Within HSE, chrysoberyl (BeAl2O4) is found to have a calculated band gap of 8.33 eV. As measured, it has a band gap of 9.0 eV (single crystal, 300 K, estimate from VUV reflection and luminescence excitation spectra). Within HSE, orthorhombic SrHfO3 (Pnma, orthorhombic) is found to have a calculated band gap of 5.85 eV. Experimentally, SrHfO3 (Pnma) has a band gap of 6.1 eV (film, spectroscopic ellipsometry). NaSi5N7 (P63mc) was studied in GW (G0W0@r2SCAN), where its calculated band gap equals 2.58 eV. Zr12O13 (Amm2, orthorhombic) was studied in HSE, where its calculated band gap equals 0.23 eV. LuTc2SiC (Immm) was studied in r²SCAN, where its calculated band gap equals 0.00 eV. PtSn3O8 (P2/m, monoclinic) was studied in HSE, where its calculated band gap equals 2.49 eV. BiGaGe7O18 (P-421m) was studied in HSE, where its calculated band gap equals 0.56 eV. Within r²SCAN, DyScRu4Si2C2 (Amm2) (remark: 4f levels left out) is found to have a calculated band gap of 0.00 eV.